| Formula | Space group | System | Theory | Remark | net magnetic moment μ [μB/atom] | expt. |
|---|---|---|---|---|---|---|
| Fe₂Ga₂S₅ | P-3m1 | +1.2% uniaxial strain along [11-20] | r2SCAN+rVV10 | not the ground state | 0.89 | - |
| FePtNi₁₀ | C2/m | -2.4% uniaxial strain along [010], other dimensions held | hybrid DFT (HSE06) | - | 1.04 | - |
| Mn2CuMoO6 | R3 | - | optB88-vdW | - | 0.69 | - |
| Cs₂NiO₂ | I4/mmm | - | r2SCAN+rVV10 | - | 0.40 | - |
| EuAgSeF | P4/nmm | +3% uniaxial strain along [110] | hybrid DFT (HSE06) | - | 1.75 | - |
| CoNiCu₁₀ | C2/m | - | DFT (PBEsol) | - | 0.11 | - |
| Mn₆InGaC₂ | Fm-3m | +1% uniaxial strain along [001] | AM05 | - | 1.59 | - |
| YTi5Al4 | P4/mmm | on the lattice of YSc5Al4 | DFT (PBEsol) | - | 0.25 | - |
| GdCuOSe | P4/nmm | - | hybrid DFT (HSE06) | - | 1.75 | - |
| CuNiGe₃O₈ | Cm | -2.25% biaxial strain in the (100) plane | hybrid DFT (HSE06) | doubtful: two programs disagree under PBEsol | 0.23 | - |
| Cu2NiZrO4 | P2/m | - | hybrid DFT (HSE06) | - | 0.25 | - |
| hexagonal GOS | P-3m1 | - | WC | - | 2.80 | - |
| VF₂Cl₂ | P2/c | at 4.5 GPa | rVV10 | - | 0.20 | - |
| Mn₂FePt₉ | P-3m1 | - | DFT (r2SCAN) | - | 1.17 | - |
| SmBi₂O₄Br | P4/mmm | - | mBEEF | - | 0.63 | - |
| CrSiTe3 | R-3 | +0.8% uniaxial strain along [1-100] | HSE06+D3(BJ) | - | 0.60 | unstrained CrSiTe3 (layered van der Waals honeycomb, R-3): saturation moment per atom 0.6 μB (single crystal, 2 K, isothermal magnetization) |